First-principles data

Q: What does r²SCAN give for tetragonal MoNi12Zn3 (No. 123)?
A: The cell volume per atom is 11.1 Å³/atom.

Task: estimate the r2SCAN+rVV10 result for monoclinic Ba2PaAs3 (No. 12).
Answer: net magnetic moment μ 0.00 μ_B/atom

Task: estimate the r²SCAN result for tetragonal Ti4PdZnGa10 (No. 123).
Answer: cell volume per atom 15.2 Å³/atom

Task: estimate the r²SCAN result for rhombohedral InSn4Sb (No. 166).
Answer: cell volume per atom 34.7 Å³/atom

Q: What does r²SCAN give for orthorhombic BiInSn6Te8 (No. 71)?
A: The cell volume per atom is 32.4 Å³/atom.

Task: estimate the r2SCAN+U result for Mn2O3 (R-3).
Answer: density 5.11 g/cm^3 and formation energy with respect to competing phases 29 meV atom⁻¹
In experiments on Mn2O3 (cubic, Ia-3), the density is 4.81 g/cm³ (specific gravity).

Q: What does r²SCAN give for tetragonal MgZrAs2 (No. 141)?
A: The G is 50 GPa and the Young's modulus is 127 GPa.

Q: What does r²SCAN give for monoclinic Ba3O(TeO3)2 (No. 15)?
A: The G is 14 GPa and the Young's modulus is 38 GPa.

Q: What does r²SCAN give for the (10-1) monoclinic Ca4In7RhO16 surface (No. 6)?
A: The surface energy is 1.50 J m⁻².

Q: What does r²SCAN give for rhombohedral DyPaO4 (No. 166)?
A: The density is 9.78 g/cm^3 and the formation energy with respect to competing phases is 7 meV atom⁻¹.

Q: What does r²SCAN give for FeMo3S4 (P-1)?
A: The density is 5.77 g/cm^3, the formation energy with respect to competing phases is 24 meV atom⁻¹ and the atomization energy per atom is 4.87 eV/atom.

Task: estimate the r²SCAN result for monoclinic FeNi15Cu4 (No. 11).
Answer: bulk modulus B_0 202 GPa

Q: What does r²SCAN give for the (10-11) hexagonal YRh2 surface (No. 194)?
A: The electron work function is 3.26 eV.

Task: estimate the r²SCAN result for LiMgSn2Ta3WO16 (P-421m).
Answer: Young's modulus 217 GPa

Task: estimate the HSE result for monoclinic CuZnAl2GeSi2BN8 (No. 7).
Answer: calculated E_g (direct) 3.82 eV, bandgap calculated with spin–orbit coupling (SOC) 3.64 eV and formation energy with respect to competing phases 111 meV atom⁻¹

Task: estimate the a hybrid's calculation of manganese's light (HSE06 ΔSCF on r2SCAN+U's structure, scaled to measurement) result for hexagonal LiCdAlF6 (No. 182).
Answer: Mn²⁺ emission energy 2.48 eV

Q: What does r2SCAN+U give for Cs4Fe5Ge4Si3O24 (P-1)?
A: The cell volume per atom is 17.3 Å³/atom.

Task: estimate the HSE result for triclinic Bi2Hf24Zr11Ge11O96 (No. 1).
Answer: calculated E_g 2.46 eV

Q: What does r2SCAN+rVV10 give for trigonal Tl2Se (No. 164)?
A: The density is 8.58 g/cm^3, the atomization energy per atom is 2.88 eV/atom and the density of states at the Fermi level is 0.036 per eV per atom.
Experimentally, Tl2Se (phase not stated) has a density of 9.05 g/cm³ (298 K) and a cohesive energy of 2.37 eV per atom (heats of formation).

Q: What does PBE0 give for tetragonal Ca(BF4)2 (No. 119)?
A: The calculated E_g (direct) is 11.65 eV and the density is 2.57 g/cm^3.

Q: What does DD-RSH-CAM with spin-orbit coupling give for monoclinic Rb2Ge2S5 (No. 15)?
A: The offset of the lowest direct gap above the band gap calculated with DD-RSH-CAM is 0.01 eV.

Q: What does HSE give for α-As4S4?
A: The calculated E_g (direct) is 2.55 eV and the bandgap calculated with spin–orbit coupling (SOC) is 2.53 eV.
As measured, it has a band gap of 2.5 eV (realgar).

Task: estimate the r2SCAN+rVV10, without spin-orbit coupling, at 300 K result for NaYS2 (R-3m).
Answer: electron density-of-states effective mass 1.40 m0 and DOS effective mass m_d* for holes 2.29 m0

Task: estimate the r2SCAN+U result for monoclinic MgVSi2O6 (No. 14).
Answer: net magnetic moment μ 0.00 μ_B/atom

Task: estimate the r2SCAN+rVV10 result for monoclinic (H3O)Cd(HCl)I2Cl (No. 12).
Answer: bulk modulus B_0 12 GPa

Q: What does r2SCAN+rVV10 give for orthorhombic Se10O19 (No. 26)?
A: The calculated E_g (direct) is 2.53 eV.

Q: What does r²SCAN give for the (101) surface of Ti2Co2AlSi (P21/m)?
A: The electron work function is 3.84 eV.

Task: estimate the r²SCAN result for orthorhombic ordered Mg0.7Zn0.3O (No. 47).
Answer: density 4.64 g/cm^3, formation energy with respect to competing phases 31 meV atom⁻¹ and atomization energy per atom 4.78 eV/atom

Task: estimate the an estimate of Ce³⁺'s light (r2SCAN+U ΔSCF and a learned potential's force constants) result for SrO (Pm-3m).
Answer: estimated Ce³⁺ Stokes shift 0.31 eV and predicted full width at half maximum of each of the two Ce³⁺ emission sub-bands at 300 K 218 meV

Q: What does r²SCAN give for trigonal Ti4Pt2B9 (No. 156) (without spin polarization)?
A: The density is 7.95 g/cm^3, the atomization energy per atom is 6.60 eV/atom and the density of states at the Fermi level is 0.101 per eV per atom.

Q: What does r²SCAN give for orthorhombic HfMo2N4 (No. 58)?
A: The bulk modulus B_0 is 263 GPa.

Task: estimate the r²SCAN result for triclinic Sr7BeTa32O88 (No. 1).
Answer: density 7.76 g/cm^3 and formation energy with respect to competing phases 14 meV atom⁻¹